Q: What does PBE give for trigonal CuFe5Se6 (P-3m1, no. 164) (-3% uniaxial strain along [11-20])?
A: The magnetization M is 0.71 μB/atom.

Task: estimate the PBE+U result for hexagonal BaCo3O6Sr2 (P6_322, no. 182).
Answer: magnetization M 0.75 μB/atom

Task: estimate the LDA result for trigonal CoFeNi (P3m1, no. 156) (+2% uniaxial strain along [0001]).
Answer: magnetization M 1.44 μB/atom
Measurements on unstrained Fe0.3333Co0.3333Ni0.3333 (alloy, Fm-3m) find a saturation moment per atom of 1.7 μB (5 K, SQUID magnetometry).

Task: estimate the PBE result for MnFe4Pt2Ni3 (Pm) (-0.5% uniaxial strain along [010]).
Answer: magnetization M 1.70 μB/atom

Task: estimate the r²SCAN result for rhombohedral CoNiO6Ti2 (R3, no. 146) (+3.6% uniaxial strain along [0001]) (remark: not the ground state).
Answer: magnetization M 0.50 μB/atom

Q: What does PBEsol give for monoclinic CuFeO7V2 (C2, no. 5) (+2.4% biaxial strain in the (010) plane)?
A: The magnetization M is 0.45 μB/atom.

Task: estimate the PBEsol result for tetragonal BaO9Ru3Sr2 (P4/mmm, no. 123) (+1% biaxial strain in the (100) plane) (remark: doubtful).
Answer: magnetization M 0.00 μB/atom

Task: estimate the PW91 result for cubic Be4MnZn (F-43m, no. 216).
Answer: magnetization M 0.44 μB/atom

Q: What does LDA give for monoclinic NbO8Ti3 (C2/m, no. 12) (+2.4% uniaxial strain along [100])?
A: The magnetization M is 0.00 μB/atom.

Q: What does PBEsol give for trigonal CrLaO6Te (P-31c, no. 163) (+1.5% uniaxial strain along [11-20])?
A: The magnetization M is 0.33 μB/atom.

Q: What does rev-vdW-DF2 give for tetragonal Cr2GeO6Pb (P4mm, no. 99)?
A: The magnetization M is 0.40 μB/atom.

Q: What does PBEsol give for trigonal lanthanum titanium trioxide (LaTiO3) (P3m1, no. 156)?
A: The magnetization M is 0.20 μB/atom.
In experiments on LaTiO3 (phase not stated), the saturation moment per atom is 0.0014 μB (4.2 K, weak ferromagnet).

Task: estimate the PBE result for tetragonal FeNiPt2 (P4/mmm, no. 123) (+1.5% shear strain between [100] and [001]).
Answer: magnetization M 1.19 μB/atom

Task: estimate the PBE result for monoclinic CrInO8V2 (C2/m, no. 12) (-3% biaxial strain in the (001) plane).
Answer: magnetization M 0.25 μB/atom

Q: What does PBEsol give for cubic GdHgMgPt (F-43m, no. 216) (at 4.5 GPa)?
A: The magnetization M is 1.78 μB/atom.

Q: What does PBEsol give for cubic tetrairon mononitride (Fe4N) (Pm-3m, no. 221)?
A: The magnetization M is 1.43 μB/atom.
When it is measured, the saturation moment per atom is 1.78 μB (cubic, low temperature).

Q: What does PBE+U give for cubic Ag6As17Eu6 (I-43m, no. 217)?
A: The magnetization M is 1.45 μB/atom.

Q: What does PBE give for orthorhombic CoK2O4Ti (Pmm2, no. 25) (remark: doubtful)?
A: The magnetization M is 0.03 μB/atom.

Task: estimate the PBEsol result for cubic chromium(II) hydride (CrH2) (Fm-3m, no. 225) (remark: not the ground state).
Answer: magnetization M 0.25 μB/atom

Task: estimate the r²SCAN result for Na2VOF5 (P31).
Answer: magnetization M 0.00 μB/atom

Task: estimate the r²SCAN result for SrRuO3 (I4/mcm) (+1.5% biaxial strain in the (110) plane, other dimensions held).
Answer: magnetization M 0.41 μB/atom
When unstrained SrRuO3 (orthorhombic distorted perovskite (GdFeO3 type), Pnma) is measured, the saturation moment per atom is 0.28 μB (high-field magnetization).

Q: What does PBE give for tetragonal CoIn2Ni (P4/mmm, no. 123)?
A: The magnetization M is 0.14 μB/atom.

Task: estimate the AM05 result for monoclinic O8Ti3W (C2/m, no. 12) (remark: doubtful: the result may owe much to the strain of another method's geometry).
Answer: magnetization M 0.02 μB/atom

Task: estimate the PBE result for O3-lithium titanium disulfide (remark: doubtful).
Answer: magnetization M 0.06 μB/atom

Q: What does rSCAN give for monoclinic CdMnTe2 (Cm, no. 8) (+1.5% shear strain between [100] and [010])?
A: The magnetization M is 0.00 μB/atom.

Q: What does WC give for cubic FePt (Pm-3m, no. 221) (on the lattice of MnFe)?
A: The magnetization M is 1.10 μB/atom.
Experiment gives unstrained FePt (L1_0, P4/mmm) a saturation moment per atom of 1.7 μB (approximate value, magnetometry).

Q: What does TPSS give for Ca2HfRuO6 (C2/m)?
A: The magnetization M is 0.20 μB/atom.

Task: estimate the LDA result for VSn2Se6 (P-3m1).
Answer: magnetization M 0.13 μB/atom

Task: estimate the PBE+U result for Li4NbFe3O8 (C2/m).
Answer: magnetization M 0.19 μB/atom

Task: estimate the LDA result for Co2Au3In3 (P3m1) (+3% uniaxial strain along [0001], other dimensions held).
Answer: magnetization M 0.32 μB/atom

Q: What does BLYP give for orthorhombic Ni5Pt (Cmmm, no. 65) (+2% uniaxial strain along [001])?
A: The magnetization M is 0.60 μB/atom.

Q: What does LAK give for tetragonal BaO6Ru2Sr (P4/mmm, no. 123)?
A: The magnetization M is 0.42 μB/atom.